* SnSi₂Ge₃ in I4̄m2: PBE (remark: doubtful: the gap is so narrow that the bands may be inverted) electron effective mass m* 0.13 mₑ
* KFe₂BiAs in I4mm: MACE-MPA-0 (machine-learned potential) lowest q = 0 optical phonon frequency ν_opt (minus sign if imaginary) 46.85 1/cm
* W₂MoO₉ in Cmmm, P = 2.5 GPa: PBE (remark: doubtful: the gap is so narrow that the bands may be inverted) electron effective mass m* 0.24 mₑ
* CdGeO₂I₂ in Pmm2: PBE+D3(BJ) density 5.934 g/cc, mean NN distance 2.299 Å, a-axis lattice constant 3.649 Å, unit-cell edge length b 3.772 Å, cell length c 9.570 Å, average distance from the I site to its 2 nearest neighbors 2.816 Å
* CaTiO₃ in Pm3̄m: GW (G0W0 from PBEsol) calculated direct band gap 3.911 eV; vs observed: CaTiO3 (orthorhombic perovskite, Pnma): smallest direct gap 3.5 eV (Gamma-Gamma, approximate)
* AgBiPCl, nanosheet, in-plane strain: -1%, biaxial: PBEsol calculated direct band gap 0.904 eV
* ordered InBr₀.₅I₀.₅ in Cm: PET-OMAD-S (machine-learned potential) formation energy per atom -0.63 eV per atom
* Si₂N₂O in Cmc2₁, ε_[001] = -1%, uniaxial: PET-OMat-S+D3(BJ) (machine-learned potential) mean atomic volume 11.8 Å^3/atom; vs observed: unstrained Si2N2O (Cmc21): volume 11.76 Å³/atom (diffraction)
* Ir₂PtCuAl₄ in Pm, ε_[100] = -1%, uniaxial: PBE calculated VBM–CBM gap 0.00 eV
* Zn₄S₃O in Cm, (010) biaxial strain, ε_∥ = +2.4%, ε_⊥ = 0: HSE06@PBE calculated direct band gap 1.679 eV
* YSc2AlN4 in I4/mmm: PBEsol C33 438.9 GPa, C44 146.8 GPa, polycrystalline Poisson's ratio ν (Hill average) 0.216, longitudinal acoustic velocity (polycrystalline average) 9.056 km s⁻¹, polycrystalline transverse sound velocity 5.449 km s⁻¹, elastic-constant Debye temperature T_D 796.2 K
* CaMnF4 in I4/mcm: PBE formation energy per atom -3.10 eV per atom
* AgIn in P4/mmm, biaxially strained by -0.5% in the (100) plane: PET-OMat-S (machine-learned potential) (remark: without LO-TO splitting) maximum zone-center phonon frequency (no LO-TO splitting) 117 1/cm
* Ir: PBE DOS at E_F 0.973 states/eV per atom, average band velocity magnitude at E_F 7.683 10⁵ m/s
* CoBrCl, nanosheet: PBEsol (remark: doubtful) lowest q = 0 optical phonon frequency ν_opt (minus sign if imaginary) -74.74 1/cm
* ordered W₀.₅Mo₀.₅S₂, nanosheet, in-plane strain: +0.75%, biaxial: Stillinger-Weber (force field) E(ε) − E(0) 1.411 meV per atom, mean in-plane stress (σ_xx + σ_yy)/2 (negative in compression) 1.049 N/m
* Ta₃CN₂ in C2/m, uniaxial strain ∥ [100]: +1%, transverse dimensions constant: r2SCAN density of states within about 0.4 eV of the Fermi energy 0.342 states/eV per atom, E(ε) − E(0) 1.655 meV per atom, σ (uniaxial, tension positive) 5.037 GPa
* ordered Hf₀.₅Ti₀.₅Se₂ in P3̄m1: LDA density of states within about 0.2 eV of the Fermi energy 0.218 states/eV per atom
* mawbyite (H₂PbFe₂As₂O₁₀): LAK net magnetization 0.59 μB per atom
* GeSe2, sheet: AM05 (remark: doubtful: it includes the strain energy of another functional's geometry) formation energy per atom -0.17 eV per atom
* Zn₂Ga₂O₅ in P6₃/mmc, same cell size and shape as Zn₂In₂O₅: HSE06@PBE calculated VBM–CBM gap 2.18 eV
* 1T-HfSe₂ in P3̄m1, biaxially strained by -1.6% in the (0001) plane: optB88-vdW calculated VBM–CBM gap 0.39 eV; vs observed: unstrained HfSe2 (P-3m1): band gap 1.13 eV
* Cd₅ZnO₆ in P2/m: r2SCAN (remark: doubtful) density of states within about 0.4 eV of the Fermi energy 0.021 states/eV per atom
* ordered Sn₁.₅GeSi₀.₅N₄ in Pm, biaxially strained by -2% in the (001) plane: PBEsol E(ε) − E(0) 8.250 meV per atom, ⟨σ_∥⟩ (tension positive) -4.579 GPa
* ordered PbS₀.₅Se₀.₅, nanosheet, in-plane strain: -1.5%, biaxial: PBEsol calculated VBM–CBM gap 1.19 eV
* TaMo₂Cu₂Al₆ in Cm, biaxially strained by +1.6% in the (001) plane: PET-OMat-S (machine-learned potential) E(ε) − E(0) 3.625 meV per atom, ⟨σ_∥⟩ (tension positive) 2.405 GPa
* wurtzite BN, ε_[11̄00] = +2.4%, uniaxial: HSE06@PBE calculated direct band gap 9.367 eV; vs observed: BN (hexagonal (h-BN), P63/mmc): smallest direct gap 6.4 eV (film, 300 K, photocurrent spectroscopy)
* B2 RuAl, ε_[110] = +2.4%, uniaxial: PBE density 7.755 g/cc, mean NN distance 2.588 Å, shortest center-to-vertex distance in the Ru coordination polyhedron 2.588 Å, distance from Ru to its farthest first-shell neighbor 2.635 Å, mean transverse strain ε_trans -0.598 %; vs observed: unstrained RuAl (CsCl type (B2), Pm-3m): density 7.87 g/cm³ (theoretical density)
* CaOsS3 in I4/mcm: PBE density 5.653 g/cc, mean NN distance 2.499 Å, a-axis lattice constant 5.895 Å, cell length c 11.04 Å, average distance from the S site to its 2 nearest neighbors 2.434 Å
* CrB in Cmcm, ε_[010] = -1%, uniaxial: PBEsol density of states within about 0.2 eV of the Fermi energy 0.667 states/eV per atom, average band velocity magnitude at E_F 3.402 10⁵ m/s, E(ε) − E(0) 1.447 meV per atom, σ (uniaxial, tension positive) -5.747 GPa
* ordered Zr₀.₅Ti₀.₅Si₂ in F222, biaxially strained by -0.8% in the (010) plane: optB86b-vdW calculated VBM–CBM gap 0.00 eV
* LiFeGaF₆ in P321: r2SCAN net magnetization 0.44 μB per atom